DFT results

compound & space group & measured & method & result \\
\hline
triclinic dimagnesium diborate & - & volume 9.52 Å³/atom (296 K, diffraction) & PBE & volume per atom 9.8 Å3/atom \\
CaGa2Bi2 & R-3m & - & r2SCAN & volume per atom 30.0 Å3/atom \\
Ba2InBSe5 & Pm & - & r2SCAN & total magnetic moment per atom 0.00 μB/atom \\
nickel(II) metaphosphate (NiP$_2$O$_6$) & P$\bar{3}$1m, no. 162 & - & r2SCAN+U & formation energy -2.04 eV atom⁻¹ \\
K6Co4O11 & C2/m & - & HSE06 & calculated E$_{gap}$ 3.01 eV \\
GdIr$_2$ & P6$_3$/mmc, no. 194 & - & PBE & calculated E$_{gap}$ 0.00 eV \\
Hf2NS2 & P-3m1 & - & r2SCAN+rVV10 & volume per atom 17.3 Å3/atom \\
Bi$_2$TeO$_6$ & P2$_1$/c, no. 14 & - & a fit to the RPA's screening (on r2SCAN's bands) & range-separation parameter μ 1.38 Å⁻¹ \\
Hf3Te2S2Br4 & C2/m & - & HSE06 & calculated E$_{gap}$ 0.56 eV \\
Zr3Co4Sn3 & Imm2 & - & r2SCAN+rVV10 & volume per atom 17.4 Å3/atom \\
Aurivillius-phase barium bismuth tantalate & I4/mmm, no. 139 & - & r2SCAN & density 9.18 g/cm3; E$_{hull}$ (compound itself excluded from the hull) 17 meV per atom; E$_{coh}$ 5.99 eV atom⁻¹ \\
Hf$_9$Re$_2$Al$_3$ & P6$_3$/mmc, no. 194 & - & r2SCAN & total magnetic moment per atom 0.00 μB/atom \\